Simulation summary

We ran HSE06 on Nd3N2SeBr in #62 (remark: 4f levels left out) and found that its calculated least direct gap is 1.85 eV.
When ZnTiSb2O6 in #146 is calculated with HSE06, the calculated least direct gap is 3.93 eV.
When HgS2O7 in #14 is calculated with HSE06+D3, the calculated least direct gap is 4.56 eV, the density is 4.62 g/cm³ and the energy above competing phases is 18 meV/atom.
When MgPdCl4 in #2 is calculated with HSE06, the calculated least direct gap is 2.16 eV.
When Zn5TeSe4 in #160 is calculated with HSE06, the calculated least direct gap is 1.49 eV.
We ran HSE06 on perovskite potassium trifluoromagnesate and found that its calculated least direct gap is 9.91 eV.
When Sr3H4(BH4)2 in #71 is calculated with r2SCAN, the calculated least direct gap is 3.51 eV.
When gallium monosulfide in #166 is calculated with HSE06+D3, the calculated least direct gap is 2.58 eV, the density is 4.04 g/cm³ and the energy above competing phases is 6 meV/atom. Experiment gives GaS (3-layer polytype, R-3m) a band gap of 2.55 eV (film, room-temperature photoluminescence). Experiment gives GaS (P63/mmc) a density of 3.86 g/cm³ (298 K).